DFT results

Formula, Space group, Case, Theory, Result, experiment
MgF2, R-3m, NM calculation, GGA-PBE, cell volume per atom 13 Å³ per atom, MgF2 (P42/mnm): volume = 10.87 Å³/atom (diffraction)
double perovskite ReCaBa2O6, Fm-3m, -, GGA-PBE, maximum magnetic moment on an individual atom 0.25 Bohr magnetons; magnetic polarization J 0.00 T; magnitude of the spin polarization at the Fermi level 0.0 %; magnetic energy difference ΔE = E_other − E_FM (lowest-energy other order) -1 meV per magnetic atom, -
Mo3Mg2BaO12, R-3c, "gap: HSE06, wavelength: 325, thickness: 500", "r2SCAN+U with independent particles and HSE06's gap, at 325 nm", sub-direct-gap refractive index n(325 nm) 1.96; Δn at 325 nm (for hν < direct E_g) 0.023, -
PtPbF6, R-3, gap: HSE06, "the Bethe-Salpeter equation (on r2SCAN's bands, from HSE06's gap)", excitation energy of the lowest bright exciton (using the HSE06 band gap) 3.81 eV, -